{"formula": "Ba2Cu4Sn3Bi", "sg": "P-4m2", "case": "+2% biaxial strain in the (100) plane", "xc": "DFT (r2SCAN)", "lattice constant c [Å]": 11.10, "density ρ [g/cm3]": 7.370, "average nearest-neighbor distance ⟨dNN⟩ [Å]": 2.866, "shortest Ba–neighbor distance in the first coordination shell [Å]": 3.498, "longest center-to-vertex distance in the Ba coordination polyhedron [Å]": 3.950, "ε⊥ (normal to the (100) plane) [%]": -1.651}
{"formula": "B₃AlNAs₃", "sg": "No. 156", "xc": "DFT (r2SCAN)", "E_form [eV per atom]": 0.26}
{"formula": "Ga₇AlN₈", "sg": "No. 8", "case": "at 2 GPa", "xc": "DFT (r2SCAN)", "hole effective mass (harmonic mean over directions) [m₀]": 0.573}
{"formula": "Mg3Y3PtCu2", "sg": "P-62m", "xc": "hybrid DFT (HSE06)", "computed VBM–CBM gap [eV]": 0.00}
{"formula": "V3GaC", "sg": "Pm-3m", "xc": "DFT-PBEsol", "computed VBM–CBM gap [eV]": 0.00}
{"formula": "MnAu5", "sg": "C2/m", "xc": "PET-OMat-S (machine-learned potential)", "atomic volume [Å³/atom]": 17.5}
{"formula": "Ti₂Mo₅Co", "sg": "No. 47", "xc": "PBEsol+DMFT", "largest long-lived d-shell local moment in the paramagnetic state [Bohr magnetons]": 0.554, "max. d-shell μ_inst [Bohr magnetons]": 1.775, "quasiparticle mass enhancement factor m*/mb": 1.383}
{"formula": "BaHfSb₂O₈", "sg": "No. 12", "case": "+0.75% biaxial strain in the (001) plane", "xc": "hybrid DFT (HSE06)", "atomic volume [Å³/atom]": 17.7}
{"formula": "TiFe₆Ge₆", "sg": "No. 71", "xc": "DFT (r2SCAN)", "atomic volume [Å³/atom]": 13.6, "measured": "TiFe6Ge6 (P6/mmm): volume = 13.37 Å³/atom (diffraction)"}
{"formula": "Mo₃TaSe₄Te₄", "sg": "No. 6", "xc": "rMS-RPBEl", "DOS within ~0.4 eV of EF [states/eV per atom]": 0.379}
{"formula": "Si₅Ge₄Sn", "sg": "No. 44", "case": "at 4 GPa", "xc": "GFN1-xTB (tight binding)", "atomic volume [Å³/atom]": 22.7}
{"formula": "HfTiMo₂N₂", "sg": "No. 6", "case": "+4.5% shear strain between [001] and [010]", "xc": "DFT (LDA)", "computed VBM–CBM gap [eV]": 0.00}
{"formula": "β-Li3TaO4", "sg": "C2/c", "case": "-2% uniaxial strain along [100]", "xc": "DFT-PBEsol", "computed minimum vertical band gap [eV]": 4.555, "measured": "unstrained Li3TaO4 (C2/c): smallest direct gap = 4.85 eV (diffuse reflectance)"}
{"formula": "Sc₂AgZn", "sg": "No. 63", "xc": "PET-OMat-S (machine-learned potential)", "atomic volume [Å³/atom]": 19.6}
{"formula": "Mg₂SnS₄", "sg": "No. 121", "xc": "BLYP+D3(BJ)", "E_form [eV per atom]": -1.24}
{"formula": "InNbO4", "sg": "P2/c", "xc": "GW (G₀W₀@HSE06)", "strong-absorption onset (α = 10 μm⁻¹) [eV]": 5.607, "reflectivity at 589 nm [%]": 12.82, "refractive index at 589 nm": 2.116, "589 nm extinction coefficient": 0.000, "refractive index at 193 nm": 3.126, "193 nm extinction coefficient": 1.157}
{"formula": "SnPt₃Se₈", "sg": "No. 12", "xc": "rev-vdW-DF2", "remark": "doubtful: it relaxed to a cell whose proportions differ from the given one's by over 8%", "DOS within ~0.4 eV of EF [states/eV per atom]": 0.234}
{"formula": "LaPd4Zn", "sg": "F-43m", "xc": "SevenNet-0 (machine-learned potential)", "remark": "without LO-TO splitting", "top zone-centre optical mode [cm-1]": 261}
{"formula": "Al₃BAs₃Sb", "sg": "No. 38", "xc": "DFT (r2SCAN)", "E_form [eV per atom]": -0.29}
{"formula": "Mo3RuCN", "sg": "Imm2", "case": "-1% uniaxial strain along [100]", "xc": "DFT (r2SCAN)", "lattice parameter a [Å]": 4.124, "unit-cell edge length b [Å]": 4.185, "lattice constant c [Å]": 8.321, "density ρ [g/cm3]": 9.594, "average nearest-neighbor distance ⟨dNN⟩ [Å]": 2.083, "shortest Ru–neighbor distance in the first coordination shell [Å]": 2.080}
{"formula": "BaCuSO", "sg": "No. 47", "case": "-0.75% uniaxial strain along [001]", "xc": "DFT-PBEsol", "atomic volume [Å³/atom]": 19.7}
{"formula": "Bi2Se3", "sg": "C2/m", "case": "at 3 GPa", "xc": "DFT (LDA)", "remark": "doubtful: the gap is so narrow that the bands may be crossed or inverted", "computed VBM–CBM gap [eV]": 0.03, "measured": "Bi2Se3 (rhombohedral tetradymite, R-3m) at ambient pressure: band gap = 0.22 eV (10 K, luminescence)"}
{"formula": "Sn₃Ge₁₂Si", "sg": "No. 160", "xc": "DFT-PBEsol", "E_form [eV per atom]": 0.05}
{"formula": "Mn₃Ni₅", "sg": "No. 65", "case": "+1% uniaxial strain along [010]", "xc": "DFT (r2SCAN)", "DOS within ~0.2 eV of EF [states/eV per atom]": 0.442, "spin polarization near EF [%]": -29.52, "largest local spin magnetic moment μ_spin [Bohr magnetons]": 3.640}
{"formula": "Na₃PuO₄", "sg": "No. 69", "case": "+2.4% biaxial strain in the (001) plane", "xc": "PBE0", "largest local spin magnetic moment μ_spin [Bohr magnetons]": 2.744, "E(ε) − E(0) [meV atom⁻¹]": 6.172, "mean in-plane stress (negative in compression) [GPa]": 3.049}
{"formula": "MgCo₂B₂", "sg": "No. 139", "xc": "HSE12s", "lowest optical phonon frequency at Γ (imaginary shown as negative) [cm-1]": 246.3}
{"formula": "copper aluminium disulphide (CuAlS₂)", "sg": "No. 166", "xc": "mBJ", "hole effective mass (harmonic mean over directions) [m₀]": 1.981, "measured": "CuAlS2 (I-42d): hole mass = 1.1 m_e (single crystal, heavy holes, topmost valence band V1, from exciton translation mass 1.0-1.3, exciton reflectivity analysis)"}
{"formula": "BaFeMnP₂", "sg": "No. 119", "xc": "DFT-PBEsol", "DOS within ~0.4 eV of EF [states/eV per atom]": 0.846, "spin polarization near EF [%]": -35.09, "polycrystalline shear modulus in the Voigt-Reuss-Hill approximation [GPa]": 47.06, "aggregate Young's modulus Y (VRH) [GPa]": 120.7, "Γ-point frequency of the computational cell's topmost phonon branch [cm-1]": 422.2, "largest local spin magnetic moment μ_spin [Bohr magnetons]": 0.869}
{"formula": "ScTl₃C₃", "sg": "No. 194", "xc": "hybrid DFT (HSE06)", "E_form [eV per atom]": 1.07}
{"formula": "Ti₄P₅", "sg": "No. 87", "xc": "N12", "computed VBM–CBM gap [eV]": 0.00}
{"formula": "MgHf₃N", "sg": "No. 221", "xc": "WC", "atomic volume [Å³/atom]": 17.4}
{"formula": "CrMnF₆", "sg": "No. 148", "xc": "DFT-PBEsol", "computed VBM–CBM gap [eV]": 0.00}